Computed values

Compound	Symmetry	System	Method	Remark	Volume [Å³ per atom]	observed
tetragonal YLuV2O8	#119	+2% (001) biaxial strain	DFT (PBE)	-	13.5	-
orthorhombic TaNb3C4	#44	-	r2SCAN meta-GGA	-	11.6	-
gamma-P3N5	-	[001] axis strained uniaxially by -2.4%	PET-MAD-S 1.6 (machine-learned potential)	-	9.2	unstrained P3N5 (Imm2): volume = 9.25 Å³/atom (diffraction)
Pb2ZrNbO6	Fm-3m	-	DFT (PBEsol)	-	13.7	-
monoclinic Nb3VC2N2	#8	[001] axis strained uniaxially by +1%	DFT (PBEsol)	-	10.5	-
rhombohedral Cd3HgTe4	#160	-	r2SCAN meta-GGA	-	35.4	-
CdHgTe2	P3m1	-	r2SCAN meta-GGA	-	35.5	-
orthorhombic Ir2NiCuAl4	#65	-	SevenNet-0 (machine-learned potential)	doubtful: it relaxed to a cell whose proportions differ from the given one's by over 8%	13.3	-
monoclinic In4Al2As3Sb3	#8	-	DFT (PBE)	-	30.6	-
BaCu2O2	I41/amd	-1.5% biaxial strain in the (100) plane	CHGNet 0.3.0 (machine-learned potential)	-	16.6	unstrained BaCu2O2 (I41/amd): volume = 16.48 Å³/atom (diffraction)
GeSi3C3Sn	P3m1	at 1 GPa	rev-vdW-DF2	-	14.1	-
tetragonal CaSnBi2	#123	-	DFT (PBEsol)	-	28.5	-